DFT results

formula, symmetry, system, measured, theory, remark, result
Mg4Si6O6N6Te, P-43m, -, -, r²SCAN, -, volume 14 Å³ per atom
Zr₄Al₂C₅, P3̄m1, -, -, r²SCAN, -, shear modulus 146 GPa; Young's modulus 352 GPa
MgIn2SiP4, I-4, -, -, r2SCAN+rVV10, -, density 3.67 g/cm³; energy above competing phases 19 meV/atom; cohesive energy 3.68 eV/atom
Cs₂Cd₄ZnSnSe₈, C2/c, -, -, r2SCAN+rVV10, -, shear modulus 11 GPa; Young's modulus 30 GPa
rock salt SnSe, Fm3̄m, (210)-oriented surface, "SnSe (orthorhombic (GeS-type, Pnma)): ionisation energy = 4.92 eV ((100) face, XPS secondary cut-off)", r²SCAN, -, ionization potential 4.7 eV
Mg8Ni3Mn2O13, P1, -, -, r²SCAN, -, shear modulus 112 GPa; Young's modulus 277 GPa
Fe₈OsBe₆Si₉, Cmmm, -, -, r²SCAN, -, density 6.56 g/cm³; energy above competing phases 58 meV/atom; cohesive energy 4.84 eV/atom; states at Fermi level 0.07 per eV per atom
ScRu2Sb, Fm-3m, -, -, PBEsol, -, volume 16 Å³ per atom
Sm₄Ti₃O₁₂, R3̄, -, -, r²SCAN, -, density 7.04 g/cm³; energy above competing phases 30 meV/atom
Bi2TeSe2, P-3m1, carriers: holes, -, "PBEsol, with the gap widened to HSE06's", -, electronic permittivity with the gap widened to HSE06's 17.1; static permittivity with the gap widened to HSE06's 63.7
Al2O3, C2/m, -, Al2O3 (R-3c): volume = 8.48 Å³/atom (diffraction), "a learned potential, at 300 K with vibrations, on a structure that the potential relaxed and DFT didn't", -, volume at 300 K with vibrations by a learned potential 9.36 Å³ per atom
Y2S3, P63/m, -, Y2S3 (P21/m): formation enthalpy = -1180 kJ/mol (298 K), r²SCAN, -, formation energy -2.3 eV per atom
Hf₂Zr₂Os₂PdPtSb₄, R3m, (101̄4)-oriented surface, -, r²SCAN, may be polar, surface energy 1.7 J/m²
CaYIr₄, P6̄m2, -, -, r²SCAN, -, density 14.01 g/cm³; energy above competing phases -5 meV/atom; cohesive energy 6.49 eV/atom; states at Fermi level 0.63 per eV per atom
zircon (ZrSiO₄), -, (310)-oriented surface, -, r²SCAN, -, surface energy 1.3 J/m²
Be₄TeS₃, I4̄2m, temperature: 300, -, Boltzmann equation in r2SCAN+rVV10, -, "mean lattice thermal conductivity at 300 K by the Boltzmann equation in r2SCAN 40.16 W/(m K); lattice thermal conductivity in r2SCAN with dispersion forces at 300 K in the worst direction 39.8 W/(m K); ratio of the best direction's lattice thermal conductivity to the worst's at 300 K by the Boltzmann equation in r2SCAN 1.01; mean width of the phonons, as a share of their frequency, at 300 K by the Boltzmann equation in r2SCAN 0.35 %; share of the lattice thermal conductivity that is tunnelling between modes at 300 K by the Boltzmann equation in r2SCAN 0.33 %"
Hf₂Ta₂C₂AsP, P3m1, -, -, r²SCAN, -, volume 15 Å³ per atom
CsInSb₃P, Pnma, temperature: 300, -, "Boltzmann equation in PET-MAD, on a structure that the potential relaxed and DFT didn't", -, share of the lattice thermal conductivity that is tunnelling between modes at 300 K by the Boltzmann equation in a learned potential 5.84 %; share of the heat-carrying phonons' scattering that is by four-phonon collisions at 300 K by the Boltzmann equation in a learned potential 14.1 %; free path beyond which half of the heat is carried at 300 K by the Boltzmann equation in a learned potential 14.3 nm; lattice thermal conductivity along a at 300 K by the Boltzmann equation in a learned potential 0.65 W/(m K); lattice thermal conductivity along b at 300 K by the Boltzmann equation in a learned potential 2.74 W/(m K); lattice thermal conductivity along c at 300 K by the Boltzmann equation in a learned potential 0.61 W/(m K)
Hf₂Ta₂O₉, C2/c, "temperature: 300, grain: 20", -, HSE06, -, lattice thermal conductivity in its best direction at 300 K by the Boltzmann equation in HSE06 9.20 W/(m K); mean lattice thermal conductivity with one isotope of each element at 300 K by the Boltzmann equation in HSE06 7.45 W/(m K); share of the heat-carrying phonons' scattering that is by four-phonon collisions at 300 K by the Boltzmann equation in HSE06 5.0 %; free path beyond which half of the heat is carried at 300 K by the Boltzmann equation in HSE06 49.5 nm; lattice thermal conductivity along a at 300 K by the Boltzmann equation in HSE06 5.81 W/(m K); lattice thermal conductivity along b at 300 K by the Boltzmann equation in HSE06 7.35 W/(m K)
GeSiAs, R3̄m, -, -, r2SCAN+D4, -, bulk modulus 43 GPa
La2BiTe3, Pccm, -, -, r2SCAN+rVV10, -, net magnetic moment 0.0 μB per atom
Nb2SiTe4, P21/c, -, -, rev-vdW-DF2, -, volume 26 Å³ per atom
MgV2N3, P63/mcm, -, -, r²SCAN, the magnetic order is undecided, net magnetic moment 0.0 μB per atom
NiAs-type MgSe, -, -, "MgSe (phase not stated): cohesive energy = 662 kJ/mol (heats of formation); MgSe (rock salt, Fm-3m): density = 4.21 g/cm³", r²SCAN, -, density 4.19 g/cm³; energy above competing phases 25 meV/atom; cohesive energy 3.57 eV/atom
Zn7CoTe8, P-4m2, -, -, r2SCAN+rVV10, -, shear modulus 25 GPa; Young's modulus 64 GPa
WSe₂, P6̄m2, carriers: electrons, -, "PBEsol, with the gap widened to HSE06's", -, electronic permittivity with the gap widened to HSE06's 12.2; static permittivity with the gap widened to HSE06's 12.5
Y₃Ta₃OsIr₄PtSb₆, Pmm2, -, -, "Meep, on r2SCAN with the gap of HSE06", -, wire-grid extinction ratio at 365 nm 58.9 dB; wire-grid transmittance at 365 nm 58 %
Li₂TiO₃, Fddd, -, -, r2SCAN+U, -, bulk modulus 123 GPa
BeGeN₂, Pmc2₁, -, -, r²SCAN, -, shear modulus 159 GPa; Young's modulus 381 GPa
AlSiP, P3m1, -, -, "r2SCAN+rVV10, without spin-orbit coupling, at 300 K", -, density-of-states mass of the electrons 1.02 mₑ; density-of-states mass of the holes 1.31 mₑ
LaInSb2, P21/m, -, -, "phonons alone in PBEsol, at 300 K, with spin-orbit coupling", -, "phonon-limited resistivity at 300 K, with spin-orbit coupling 32.40 μΩ cm; mean free path of electrons at 300 K, with spin-orbit coupling 9.9 nm"
TiMoSi4, Cmmm, -, -, r²SCAN, -, density 5.19 g/cm³; cohesive energy 5.23 eV/atom; states at Fermi level 0.362 per eV per atom